RbAgUS3 (Cmcm): theory against experiment

Volume
- lab: 25.76 Å³/atom (153 K, diffraction)
- calculated, r2SCAN meta-GGA: 26.52 Å³/atom
- calculated, r²SCAN+rVV10: 25.7 Å³/atom